Simulation summary

Task: estimate the rev-vdW-DF2 result for VWS2Se2 [P-6m2, hexagonal].
Answer: density 6.676 g cm⁻³, mean distance to the closest neighbouring atom 2.450 Å, cell parameter a 3.229 Å, lattice constant c 12.58 Å and mean W-site bond distance (CN = 6) 2.429 Å

Q: What does DFT-PBE give for RhAgCu<sub>4</sub> [Cm]?
A: The formation energy is 0.10 eV/atom.

Task: estimate the SevenNet-0 (machine-learned potential) result for AlTaO<sub>4</sub> (aluminum tantalate) [C2/c] ((001) biaxial strain, ε<sub>∥</sub> = +2.25%, ε<sub>⊥</sub> = 0).
Answer: strain energy per atom 12.19 meV/atom and average in-plane stress (σ<sub>xx</sub> + σ<sub>yy</sub>)/2 (tensile > 0) 8.261 GPa

Q: What does DFT-PBEsol give for HfZrSi2O8 [I-4m2] (-4.5% biaxial strain in the (001) plane, other dimensions held) (remark: doubtful)?
A: The strain energy per atom is 81.41 meV/atom.

Task: estimate the Tersoff (force field) result for CSi<sub>7</sub> [Cm] (-1.5% (001) biaxial strain).
Answer: volume per atom 16.8 Å^3/atom

Q: What does PET-OMat-S (machine-learned potential) give for Ti<sub>4</sub>Ta<sub>2</sub>CN [P-3m1]?
A: The formation energy is -0.68 eV/atom.

Task: estimate the PBE+U result for AuCuO [Cmme].
Answer: hole effective mass m<sub>h</sub>* harmonically averaged over directions 0.200 m_e

Q: What does DFT-PBEsol give for ordered InP<sub>0.5</sub>Sb<sub>0.5</sub> [R3m]?
A: The volume per atom is 29.8 Å^3/atom.

Task: estimate the PBE+D3(BJ) result for Ti2SeTe3 [P3m1].
Answer: volume per atom 24.9 Å^3/atom

Q: What does HSE03 give for low-temperature 4H-strontium manganite (remark: not the ground state)?
A: The calculated band-gap energy is 2.57 eV.
Experimentally, SrMnO3 (4H hexagonal perovskite, P63/mmc) has a band gap of 2.5 eV (film, UV-Vis transmission).

Task: estimate the DFT-PBEsol result for FeB-type hafnium monosilicide.
Answer: largest Si–ligand distance in the first coordination shell 2.872 Å

Task: estimate the PET-OMAD-S (machine-learned potential) result for alpha-titanium ([1-100] axis strained uniaxially by +0.5%).
Answer: volume per atom 16.8 Å^3/atom
Measurements on unstrained Ti (P63/mmc) find a volume of 17.66 Å³/atom (diffraction).

Task: estimate the DFT-PBEsol result for cuprite cuprous oxide (+2.4% (110) biaxial strain).
Answer: hole effective mass m<sub>h</sub>* harmonically averaged over directions 0.338 m_e, strain energy per atom 1.521 meV/atom and average in-plane stress (σ<sub>xx</sub> + σ<sub>yy</sub>)/2 (tensile > 0) 0.895 GPa
Experiment gives unstrained Cu2O (Pn-3m) a hole mass of 0.56 m_e.

Task: estimate the PET-OMAD-S (machine-learned potential) result for ordered AlAs<sub>0.5</sub>Sb<sub>0.5</sub> [R3m] (under +4.5% shear between [1-100] and [0001]).
Answer: strain energy per atom 4.359 meV/atom and shear stress τ 1.188 GPa

Q: What does HSE06@PBE give for cotunnite-type stannous chloride [Pnma] (+3% (100) biaxial strain)?
A: The calculated direct band gap is 4.248 eV.
Experiment gives unstrained SnCl2 (Pnma) a band gap of 3.9 eV (300 K, diffuse reflectance).

Task: estimate the MACE-MPA-0 (machine-learned potential) result for xenotime-type scandium phosphate.
Answer: volume per atom 10.9 Å^3/atom
Measurements on it find a volume of 10.50 Å³/atom (diffraction).